Within DFT-PBEsol, Ti8CN3 [P2/m] is found to have a mean atomic volume of 12.2 Å³ per atom.
Within DFT-PBE, Co3Al [P-3m1] (-3% uniaxial strain along [11-20], other dimensions held) is found to have a net magnetic moment μ of 0.00 μ_B/atom.
In experiments on unstrained SrMnBi2 (I4/mmm), the volume is 30.32 Å³/atom (diffraction). Within MACE-MPA-0 (machine-learned potential), SrMnBi2 [I-4m2] (+0.75% uniaxial strain along [110]) is found to have a mean atomic volume of 30.6 Å³ per atom.
Ni7Si4 [P-6m2] (+3% biaxial strain in the (0001) plane) was studied in DFT-PBEsol, where its average DOS within approximately ±0.4 eV of the Fermi level equals 0.517 states/eV per atom, its strain energy equals 28.10 meV atom⁻¹ and its mean in-plane stress σ_∥ (positive = tensile) equals 12.98 GPa.